When BeK2O2 [I4/mmm] is calculated with DFT (LDA), the cell volume per atom is 16.8 Å³ per atom.
When Ba2CsI6Tl [R3] is calculated with DFT-PBEsol, the elastic stiffness coefficient c13 is 10.48 GPa, the elastic stiffness coefficient c33 is 11.98 GPa, the elastic stiffness coefficient c44 is 3.50 GPa, the VRH Poisson's ratio is 0.400, the polycrystalline P-wave velocity is 1.899 km/s and the polycrystalline transverse sound velocity is 0.774 km/s.
We ran DFT-PBEsol on P2Si2TaV [P4mm] and found that its ΔEf is -0.66 eV atom⁻¹.
We ran evGW0@r²SCAN on Al3As4In2Sb [Cm] (on the lattice of In2Al3P4Sb) and found that its calculated minimum direct energy gap is 2.182 eV.
When Sr2MoO5 [C2] (at 6 GPa) is calculated with DFT-PBEsol, the cell volume per atom is 15.5 Å³ per atom.
When AsBe2Li2P [P-6m2] is calculated with N12, the lowest optical-branch frequency at the BZ center (negative for an imaginary mode) is 15.48 1/cm, the relative permittivity εr (electronic contribution, averaged over directions) is 12.23 and the orientationally averaged refractive index in the long-wavelength limit is 3.497.
We ran DFT-HSE06 on Ta4Ti [R-3m] (-3.6% biaxial strain in the (0001) plane) (remark: without LO-TO splitting) and found that its highest optical phonon frequency at Γ is 179 1/cm.
We ran SOGGA on Br2ClHRb4 [P2/m] and found that its cell volume per atom is 35.7 Å³ per atom.
When Co2GePSr [I4mm] is calculated with BLYP, the density of states within about 0.2 eV of the Fermi energy is 0.542 states/eV per atom.
When O2ScTa [R3m] is calculated with OFR2, the density of states within about 0.2 eV of the Fermi energy is 0.308 states/eV per atom and the mean Fermi velocity ⟨vF⟩ is 3.136 10⁵ m/s.
When Sn2TiZr5 [I4/mmm] (+4.5% shear strain between [001] and [110]) is calculated with DFT-HSE06, the density of states within about 0.2 eV of the Fermi energy is 0.814 states/eV per atom, the E(ε) − E(0) is 11.40 meV/atom and the shear stress τ is 3.784 GPa.
When LiPd2Sn (Fm-3m) is measured, the volume is 15.36 Å³/atom (diffraction). When LiPd2Sn [Fm-3m] is calculated with DFT-r2SCAN, the cell volume per atom is 15.6 Å³ per atom.